Simulation summary

ordered Ba0.5Sr0.5Ga4 (space group C2/m), +2% uniaxial strain along [100] by SCAN => computed band gap 0.00 eV
Co2OSeI2 (space group P4mm) by r2SCAN meta-GGA => density of states within about 0.2 eV of the Fermi level 0.892 states/eV per atom, spin polarisation near the Fermi level -3.58 %, largest spin moment on one atom 1.765 μB
ordered Sn0.5Si0.5O2 (space group P2_1/c), -1.2% biaxial strain in the (001) plane by r2SCAN meta-GGA => volume 9.6 Å³ per atom
MnAu2 (space group I4/mmm) by vdW-DF-cx => density of states within about 0.2 eV of the Fermi level 0.306 states/eV per atom, mean Fermi velocity 8.262 10⁵ m/s, spin polarisation near the Fermi level -2.56 %, largest spin moment on one atom 3.842 μB [observed: ordered moment 3.6 μB (powder, for Mn, 0 K, neutron diffraction)]